Calculated properties

crystal & space group & case & functional & calculated energy band gap [eV] & experimental value \\
\hline
BiSI & I4/m & - & DFT-HSE06 & 2.1 & BiSI (Pnma): band gap 1.59 eV \\
Ba$_3$Fe$_2$O$_7$ & P3m1 & - & r²SCAN+U & 1.1 & - \\
Cu$_3$ZnAsO$_8$ & R$\bar{3}$m & - & DFT-r2SCAN & 0.0 & - \\
CsRbS & P4/nmm & - & DFT-HSE06 & 3.2 & - \\
NaCuNi$_2$O$_6$ & C2/m & no spin & DFT-r2SCAN & 0.0 & - \\
Tl$_3$BeF$_5$ & Fm$\bar{3}$m & - & DFT-HSE06 & 4.5 & - \\
K2PdBr6 & Fm-3m & - & DFT-HSE06 & 1.2 & - \\
Cs$_2$GaAlH$_4$ & Pmma & - & DD-r²SCANH with spin-orbit coupling & 1.7 & - \\
LuYTaVO$_8$ & I$\bar{4}$ & - & DFT-HSE06 & 4.5 & - \\
La4OsI5 & #12 & - & r²SCAN+rVV10 & 0.0 & - \\
NaMg(SO4)F & C2/c & - & DFT-HSE06 & 7.9 & - \\
Na2GeOsO6 & P21/c & - & DFT-r2SCAN & 0.0 & - \\
Pd$_2$Se$_3$Cl & P$\bar{1}$ & - & DFT-HSE06 & 1.3 & - \\
Rb$_2$NbSCl$_5$ & I4mm & - & DD-r²SCANH with spin-orbit coupling & 4.4 & - \\
As2O3 & Fdd2 & - & DFT-HSE06 & 4.7 & As2O3 (phase not stated): band gap 4.0 eV \\
RbS & Pbam & - & DFT-HSE06 & 2.8 & - \\
WTe$_2$I & Pmmn & - & r²SCAN+rVV10 & 0.0 & - \\
Th(SO$_4$)F$_2$ & P4/n & - & DFT-HSE06 & 7.2 & - \\
NbWOsB & Cmc21 & - & DFT-r2SCAN & 0.0 & - \\
NaLiTiO$_3$ & C2/c & - & DFT-HSE06 & 5.3 & - \\
Ca$_2$Y$_3$Si$_3$ & P6$_3$/mcm & - & DFT-r2SCAN & 0.0 & - \\
Cs3Sb2I9 & P-3m1 & - & r²SCAN+rVV10 & 1.5 & band gap 1.95 eV (layered polymorph, powder, UV-vis reflectance) \\
GeNBr & Pca2$_1$ & - & DFT-HSE06 & 4.0 & - \\
YSc$_2$Te$_2$Br$_5$ & P$\bar{1}$ & - & DFT-HSE06 & 1.2 & - \\